{"formula": "calcite-type NNaO3", "experiment": "volume 12.50 Å³/atom (diffraction)", "xc": "PET-OMAD-S (machine-learned potential)", "volume per atom [Å³/atom]": 12}
{"formula": "GeSi3O8", "sg": "P-4m2", "xc": "DFT (r2SCAN)", "volume per atom [Å³/atom]": 18}
{"formula": "hexagonal Ge2Sb2Te5", "sg": "P-3m1", "xc": "DFT (LDA)", "volume per atom [Å³/atom]": 28}
{"formula": "As3Ga2In", "sg": "R3", "xc": "DFT (PBEsol)", "volume per atom [Å³/atom]": 24}
{"formula": "AlBSb2", "sg": "R3m", "xc": "DFT (PBE)", "volume per atom [Å³/atom]": 24}
{"formula": "trigonal Se", "sg": "P3221", "case": "+0.5% biaxial strain in the (0001) plane", "experiment": "unstrained Se (P3121): volume 27.26 Å³/atom (diffraction)", "xc": "PBE+D3", "volume per atom [Å³/atom]": 26}
{"formula": "fcc Pd", "experiment": "volume 14.75 Å³/atom (diffraction)", "xc": "DFT (PBE)", "volume per atom [Å³/atom]": 15}
{"formula": "Li8O6Ti", "sg": "R-3", "xc": "DFT (PBE)", "volume per atom [Å³/atom]": 8}
{"formula": "MgNiO6Ti2", "sg": "R3", "xc": "PET-OMat-S (machine-learned potential)", "volume per atom [Å³/atom]": 10}
{"formula": "As2Ga2PSb", "sg": "Imm2", "xc": "DFT (PBE)", "volume per atom [Å³/atom]": 26}
{"formula": "BaIPPb", "sg": "Pmm2", "case": "at a pressure of 2 GPa", "xc": "DFT (LDA)", "volume per atom [Å³/atom]": 41}
{"formula": "CuPt-ordered InP0.5As0.5", "xc": "DFT (LDA)", "volume per atom [Å³/atom]": 26}
{"formula": "ordered PbS0.75Se0.25", "sg": "C2/m", "xc": "SevenNet-l3i5 (machine-learned potential)", "volume per atom [Å³/atom]": 28}
{"formula": "ordered Si0.5Ge0.5", "sg": "P63mc", "case": "-3% (0001) biaxial strain", "xc": "DFT (LDA)", "volume per atom [Å³/atom]": 20}
{"formula": "BaNiS2", "sg": "P4/nmm", "case": "+2% [110] uniaxial strain", "experiment": "unstrained BaNiS2 (P4/nmm): volume 21.82 Å³/atom (diffraction)", "xc": "DFT (PBEsol)", "volume per atom [Å³/atom]": 21}
{"formula": "Cl6CsRbSn2", "sg": "P4/mmm", "xc": "DFT (PBEsol)", "volume per atom [Å³/atom]": 33}
{"formula": "Ag2CdSn", "sg": "P3m1", "case": "+3% (10-10) biaxial strain", "xc": "DFT (PBE)", "volume per atom [Å³/atom]": 22}
{"formula": "ordered PbS0.5Se0.5", "sg": "C2/m", "case": "+2% (001) biaxial strain", "xc": "DFT (r2SCAN)", "volume per atom [Å³/atom]": 29}
{"formula": "GaInLu2O6", "sg": "P-3m1", "xc": "vdW-DF-C09", "volume per atom [Å³/atom]": 14}
{"formula": "Li7Sn2", "sg": "Cmmm", "case": "+1.5% uniaxial strain along [010]", "experiment": "unstrained Li7Sn2 (Cmmm): volume 17.84 Å³/atom (diffraction)", "xc": "PET-OMAD-S (machine-learned potential)", "volume per atom [Å³/atom]": 17}
{"formula": "c-O2Zr", "experiment": "volume 11.34 Å³/atom (diffraction)", "xc": "DFT (PBE)", "volume per atom [Å³/atom]": 11}
{"formula": "CHgRu3", "sg": "Pm-3m", "xc": "LAK", "remark": "doubtful", "volume per atom [Å³/atom]": 14}
{"formula": "O6Pb2TaTi", "sg": "P4/mmm", "case": "+1.6% [110] uniaxial strain", "xc": "DFT (PBEsol)", "volume per atom [Å³/atom]": 13}
{"formula": "Bi2InTl", "sg": "P4/mmm", "xc": "DFT (PBEsol)", "volume per atom [Å³/atom]": 29}